Compound & Symmetry & System & Functional & Remark & Result & expt. \\
\hline
Li2GaAlTe4 & I-4 & neutral Al-on-Ga antisite, 32-atom cell, from the pure elements & PET-OMat-S (machine-learned potential) & - & E$_{f}$ -0.35 eV & - \\
Ta2NbP3 & P-62m & (10-10) surface, 14.8 Å film & GGA-PBEsol & - & work function 4.26 eV & - \\
L21 SnCo$_{2}$V & - & vanadium-site Ta, site fraction 1/8 & GGA-PBEsol & doubtful & electronic density of states near the Fermi level (within about 0.4 eV) 0.895 states/eV per atom; DOS spin polarization near E$_{F}$ 38.98 % & - \\
SnS2 & - & sheet & HSE06+D3(BJ) & - & ionization potential (IP) 7.43 eV & - \\
hexagonal TaSi$_{2}$ (0001) & - & 8.8 Å thick & r²SCAN+SOC & - & calculated band gap 0.00 eV & bulk TaSi2 (P6222): band gap 0 eV (a metal, no gap) \\
NiCoHfSi$_{2}$ (100) & I-4m2 & 3.7 Å thick & GGA-PBEsol & - & electronic density of states near the Fermi level (within about 0.2 eV) 0.578 states/eV per atom & - \\
LiNaSb$_{2}$Se$_{4}$ (010) & Cm & 11.5 Å thick & GGA-PBEsol & - & surface energy 0.18 J/m2 & - \\
Sn$_{2}$CaSrO$_{6}$ & Fm-3m & - & r²SCAN & - & effective mass of electrons 0.22 m0 & - \\
HgCdS$_{2}$ & P3m1 & S-site P (next to 1 Cd and 3 Hg), site fraction 1/18 & PW91 & doubtful & total spin magnetic moment of the cell 0.449 μ_B; highest spin magnetic moment among all atomic sites 0.047 μ_B & - \\
TiCo & - & (110)-oriented film, thickness ≈ 8 Å, Mn substituted for the outermost Ti & PW91 & - & work function 4.22 eV & - \\
NiCoF$_{4}$ (010) & Cmmm & 10.0 Å thick & CHGNet 0.3.0 (machine-learned potential) & - & surface energy 0.39 J/m2 & - \\
Sc3InN4 & R-3m & (11-20) surface, 8.0 Å film & GGA-PBEsol & - & ionization potential (IP) 3.76 eV & - \\
rock-salt SrS (110) & Fm-3m & 8.5 Å thick & revPBE+D3(BJ) & - & calculated band gap 2.33 eV & bulk SrS (Fm-3m): band gap 4.1 eV \\
SnGeTe2 & Cm & (010) surface, 8.6 Å film & GGA-PBEsol & - & ionization potential (IP) 4.53 eV & - \\
Fe2Ni & P-3m1 & (10-10) surface, 13.5 Å film & LDA & doubtful & electronic density of states near the Fermi level (within about 0.2 eV) 1.353 states/eV per atom; DOS spin polarization near E$_{F}$ -22.08 %; highest spin magnetic moment among all atomic sites 2.583 μ_B & - \\
alpha-SnO & P4/nmm & atomically thin sheet, 2-layer-thick film & r²SCAN+D3(BJ) & - & electron affinity 3.46 eV & SnO (P4/nmm): electron affinity 3.8 eV (printed film about 4 nm thick, UPS) \\
MgCd3Zn2Te6 & P3m1 & neutral Te vacancy (site 6 of 6), 36-atom cell, from the pure elements & PBE+D3 & doubtful: it includes the strain energy of another functional's geometry & E$_{f}$ 2.52 eV & - \\
In$_{6}$P$_{3}$SbAs$_{2}$ & P31m & P-site C, site fraction 1/9 & GGA-PBEsol & - & unit-cell parameter a 7.294 Å; cell length c 7.016 Å; mean dopant–neighbour distance over the 4 closest atoms 2.223 Å; ΔV/V (per-atom volumes) -2.947 % & - \\
HInO$_{2}$ (100) & Pmn2$_{1}$ & 9.9 Å thick & GGA-PBEsol & - & geometric slab thickness excluding atomic radii 8.524 Å; shortest interatomic distance d$_{min}$ 1.069 Å & - \\
NiPdRuSi$_{6}$ & I4mm & - & PET-OMat-S (machine-learned potential) & - & E$_{f}$ -0.31 eV per atom & - \\
GaSe & P-6m2 & atomically thin sheet, 3-layer-thick film & PBE+D3(BJ) & - & cleavage energy E$_{cl}$ 0.30 J/m2 & - \\
ScGaS3 & P3m1 & - & TPSS & - & calculated band gap 1.46 eV & - \\
Al$_{2}$InSb$_{3}$ (11-20) & P3m1 & 4.4 Å thick & PW91 & - & calculated band gap 1.40 eV & - \\
wurtzite ZnO & P6$_{3}$mc & - & PW91 & - & E$_{f}$ -1.51 eV per atom & formation enthalpy -348.28 kJ/mol (298.15 K) \\
Au$_{5}$Li$_{2}$ (100) & C2/m & 9.4 Å thick & GGA-PBE & - & work function 4.15 eV & - \\
NbTaAgLiTe$_{6}$ & Cm & - & revPBE & doubtful: it includes the strain energy of another functional's geometry & E$_{f}$ -0.35 eV per atom & - \\
SnTi$_{3}$ (001) & Cmcm & 4.7 Å thick & r²SCAN+rVV10 & - & calculated band gap 0.00 eV & - \\
TiNbCN & P-1 & neutral Ti vacancy, 32-atom cell & vdW-DF-C09 & - & electronic density of states near the Fermi level (within about 0.4 eV) 0.314 states/eV per atom & - \\
Bi2GaAlO6 & R3 & Sn substituting for Bi (site 1 of 2), 1 in 8 & PBE0+D3(BJ)-ATM & - & calculated energy of the lowest unoccupied state relative to the highest occupied state 2.112 eV; total spin magnetic moment of the cell 1 μ_B; highest spin magnetic moment among all atomic sites 0.179 μ_B & - \\
BN & P-6m2 & sheet, 2 layers & HSEsol & doubtful & electron affinity 0.94 eV & BN (cubic, F-43m): electron affinity -0.3 eV \\
SiGe & I-4m2 & neutral Si vacancy (next to 2 Ge and 2 Si), 30-atom cell, Si-rich & GGA-PBEsol & - & E$_{f}$ 2.99 eV & - \\
NiS2 & Pnma & - & GGA-PBE & - & mean atomic volume 15.5 A^3/atom & NiS2 (Pa-3): volume 15.24 Å³/atom (135 K, diffraction) \\